Simulation summary

Q: What does HSE06+D3 give for BFCl2 in Cmcm (at 6 GPa)?
A: The volume is 16.7 Å³/atom.

Task: estimate the PET-OMAD-S (machine-learned potential) result for SbInTe3 in P21/m, monoclinic.
Answer: volume 31.3 Å³/atom

Q: What does DFT-HSE06 give for NbP in Pnma, orthorhombic?
A: The volume is 16.0 Å³/atom.

Q: What does PET-OMat-S (machine-learned potential) give for SrMn2Sb2 in P-3m1 (remark: not the ground state; doubtful: it relaxed to a cell whose proportions differ from the given one's by over 8%)?
A: The volume is 28.9 Å³/atom.

Q: What does r2SCAN+D3(BJ)-ATM give for Ca2MgN2 in C2/m, monoclinic (-1% biaxial strain in the (001) plane)?
A: The volume is 16.9 Å³/atom.

Q: What does DFT-r2SCAN give for Al2B3P4As in R3m, rhombohedral?
A: The volume is 15.5 Å³/atom.

Q: What does BEEF-vdW give for Sc2InN3 in Immm, orthorhombic (at 5 GPa)?
A: The volume is 11.8 Å³/atom.

Q: What does DFT-r2SCAN give for Sb2TlO4F in C2/m, monoclinic?
A: The volume is 14.5 Å³/atom.

Q: What does PET-OMat-S (machine-learned potential) give for BeCdSn2Bi4 in I-4, tetragonal?
A: The volume is 35.7 Å³/atom.

Q: What does DFT-PBEsol give for B4Al2PSb5 in P3m1, trigonal?
A: The volume is 19.9 Å³/atom.

Q: What does r2SCAN+D3(BJ) give for Ga2O3 in R-3, rhombohedral (at 3 GPa)?
A: The volume is 9.9 Å³/atom.
Experiment gives Ga2O3 (C2/m) at ambient pressure a volume of 10.44 Å³/atom (273 K, diffraction).

Q: What does DFT-HSE06 give for Cu2HgBrCl2I in P1, triclinic (+0.8% biaxial strain in the (001) plane)?
A: The volume is 28.7 Å³/atom.

Q: What does DFT (LDA) give for Y2NiCuC in P4/mmm, tetragonal?
A: The volume is 16.6 Å³/atom.

Q: What does HSE12 give for Zn2PbO4 in Fd-3m, cubic?
A: The volume is 12.0 Å³/atom.

Task: estimate the DFT-PBEsol result for ordered Hf0.25Ti0.75Sn2 in P422, tetragonal.
Answer: volume 22.2 Å³/atom

Q: What does rVV10 give for Zr2InN in R-3m, rhombohedral?
A: The volume is 18.0 Å³/atom.

Q: What does rev-vdW-DF2 give for Al4P3Bi in R3m, rhombohedral?
A: The volume is 23.3 Å³/atom.

Q: What does rigid-ion Morse (force field) give for CaMgO2 in Pmmn, orthorhombic (+2.4% biaxial strain in the (001) plane)?
A: The volume is 12.0 Å³/atom.

Q: What does r2SCAN+D3(BJ) give for TiPt2S3Se3 in Cm?
A: The volume is 20.5 Å³/atom.

Task: estimate the PET-OMAD-S (machine-learned potential) result for Ga2PN in P3m1.
Answer: volume 15.5 Å³/atom

Task: estimate the MS1 result for YScCS in P-6m2, hexagonal.
Answer: volume 17.4 Å³/atom

Task: estimate the DFT-PBEsol result for AgAu2TeSe3I in Cm, monoclinic (+1.5% uniaxial strain along [001]).
Answer: volume 27.0 Å³/atom

Q: What does DFT-HSE06 give for ZrNbSb in I4/mmm, tetragonal (+2% biaxial strain in the (100) plane)?
A: The volume is 21.1 Å³/atom.

Task: estimate the r2SCAN+SOC result for Au6TeSe6 in R-3m, rhombohedral.
Answer: volume 23.6 Å³/atom

Q: What does PET-OMat-S+D3(BJ) (machine-learned potential) give for ordered Ge0.5Si0.5O2 in I41md, tetragonal (-2% uniaxial strain along [110])?
A: The volume is 8.7 Å³/atom.

Task: estimate the HSE06+D3 result for AsAt3 in R-3.
Answer: volume 42.8 Å³/atom

Task: estimate the DFT-r2SCAN result for Mg4Mn4Si3Ge in I4mm (+1.5% uniaxial strain along [110]) (remark: not the ground state; doubtful: the cells may be in different spin or electronic states, so their differences needn't come from the stated change).
Answer: volume 16.6 Å³/atom

Q: What does DFT-HSE06 give for NbMo5 in Cmmm, orthorhombic?
A: The volume is 15.8 Å³/atom.

Task: estimate the DFT-HSE06 result for BeZnTe2 in R3m, rhombohedral.
Answer: volume 25.6 Å³/atom

Q: What does TPSS give for L10 PtPd?
A: The volume is 15.1 Å³/atom.

Task: estimate the PET-OMat-S (machine-learned potential) result for ZnAl2Te4 in P-42m.
Answer: volume 31.5 Å³/atom

Q: What does DFT-HSE06 give for Pd3Al2GaO6 in C2/m?
A: The volume is 10.6 Å³/atom.